CuGeO$_{3}$ (copper germanate) (space group No. 14) by r2SCAN+U => largest atomic magnetic moment 0.71 μ_B, saturation magnetization 0.00 T, magnetic energy difference ΔE = E$_{other}$ − E$_{FM}$ (lowest-energy other order) -1 meV per magnetic atom
AgVP2S6 (space group P1) by r2SCAN+rVV10 (remark: the magnetic order is undecided) => largest atomic magnetic moment 1.76 μ_B, saturation magnetization 0.11 T, magnetic energy difference ΔE = E$_{other}$ − E$_{FM}$ (lowest-energy other order) 1 meV per magnetic atom
half-Heusler CePtBi by r²SCAN => largest atomic magnetic moment 0.93 μ_B, saturation magnetization 0.00 T, magnetic energy difference ΔE = E$_{other}$ − E$_{FM}$ (lowest-energy other order) -1 meV per magnetic atom
Sr$_{5}$Ti$_{5}$O$_{13}$ (space group No. 2) by r²SCAN => largest atomic magnetic moment 0.38 μ_B, saturation magnetization 0.16 T, magnitude of the spin polarisation of the Fermi-level density of states 97 %, magnetic energy difference ΔE = E$_{other}$ − E$_{FM}$ (lowest-energy other order) 16 meV per magnetic atom
Ru$_{2}$CrGe (space group No. 225) by r²SCAN => largest atomic magnetic moment 2.33 μ_B, saturation magnetization 0.00 T, magnetic energy difference ΔE = E$_{other}$ − E$_{FM}$ (lowest-energy other order) -62 meV per magnetic atom [expt.: ordered moment = 1.45 μB (powder, for Cr, 5 K, neutron diffraction)]
MnFe$_{4}$Ga (space group No. 2) by r²SCAN => largest atomic magnetic moment 3.43 μ_B, saturation magnetization 2.15 T, magnitude of the spin polarisation of the Fermi-level density of states 42 %, magnetic energy difference ΔE = E$_{other}$ − E$_{FM}$ (lowest-energy other order) 59 meV per magnetic atom
Cu11V6O26 (space group P-1) by r2SCAN+U => largest atomic magnetic moment 0.71 μ_B, saturation magnetization 0.00 T, magnetic energy difference ΔE = E$_{other}$ − E$_{FM}$ (lowest-energy other order) -9 meV per magnetic atom
Fe$_{3}$Pd$_{4}$Cu (space group No. 123) by r²SCAN => largest atomic magnetic moment 3.44 μ_B, saturation magnetization 1.18 T, magnitude of the spin polarisation of the Fermi-level density of states 50 %, magnetic energy difference ΔE = E$_{other}$ − E$_{FM}$ (lowest-energy other order) 51 meV per magnetic atom